With r2SCAN0, we obtain for the Sn_P defect in Li₂PNO₂ (Cmc2₁) (substitution level 1/6) a calculated maximum gap around the Fermi energy of 4.777 eV, a calculated energy separation between the highest filled and lowest empty states of 1.592 eV, a total spin moment ms of the cell of 1 μ_B and a maximum site-projected spin moment of 0.484 μ_B.
Calculations on the V_Hg⁰ defect (site 2 of 6) in Hg₆SeTe₅ (P3m1) (36-atom host supercell, chemical potentials taken from the elemental phases) with PBEsol yield a defect formation enthalpy ΔHf of 1.4 eV.
With PBEsol, we obtain for a (1 0 0)-oriented TaW surface (Cmmm) (9.7 Å thick film) a DOS within ~0.2 eV of EF of 1.254 states/eV per atom.
When Zn (P63/mmc) is measured, the volume is 15.21 Å³/atom (diffraction). Calculations on hexagonal close-packed zinc with LDA yield a cell volume per atom of 14 A^3/atom.
Calculations on LiBiO₃ (lithium bismuthate) (R-3c) with SevenNet-0+D3(BJ) (machine-learned potential) yield a cell volume per atom of 12 A^3/atom.
With LDA, we obtain for GaAlP₂ (P-4m2) a cell volume per atom of 20 A^3/atom.
Calculations on MgCr2S4 (Fd-3m) with r²SCAN yield a calculated maximum gap around the Fermi energy of 1.611 eV and a calculated energy separation between the highest filled and lowest empty states of 1.611 eV.
Calculations on the V_Se⁰ defect (site 1 of 2) in Hf₃S₄Se₂ (P3m1) (36-atom host supercell, chemical potentials taken from the elemental phases) with PBE+D3(BJ) yield a defect formation enthalpy ΔHf of 3.7 eV.
With LDA, we obtain for a (0001) film of Ni₂In₃ (around 10 Å in thickness) a DOS within ~0.2 eV of EF of 0.454 states/eV per atom.
Calculations on La3In4Cl (I4/mcm) with MACE-MPA-0 (machine-learned potential) yield a formation energy from the elements of -0.9 eV per atom.
With HSE06, we obtain for a sheet of PtS₂ (platinum(IV) sulfide) (P-3m1) (2L) an ionization potential of 6.0 eV.
With PBE, we obtain for a (0 1 0)-oriented Sn₂Sb₂SeTe₄ surface (Cm) (9.1 Å thick film) (remark: doubtful: it includes the strain energy of another functional's geometry) a specific surface energy of 0.2 J/m^2.
With PBEsol, we obtain for SrRuO3 (Cmcm) a DOS within ~0.4 eV of EF of 0.646 states/eV per atom.
With r²SCAN, we obtain for the Cu_Co defect in Fe₂CoNi (P4/mmm) (dopant: Cu, 25%) a DOS within ~0.4 eV of EF of 0.878 states/eV per atom, a spin polarization near EF of -68.57 %, a total spin moment ms of the cell of 32.52 μ_B and a maximum site-projected spin moment of 3.063 μ_B.
Calculations on a sheet of CoC2N2S2 (C2/m) (2 layers) with r2SCAN+rVV10 yield an electron affinity χ of 5.0 eV.
With PBEsol, we obtain for the As_Ga⁰ defect (4-fold site) in GaAlNAs (P3m1) (32-atom host supercell, chemical potentials taken from the elemental phases) (remark: doubtful: it includes the strain energy of another functional's geometry) a defect formation enthalpy ΔHf of 1.2 eV.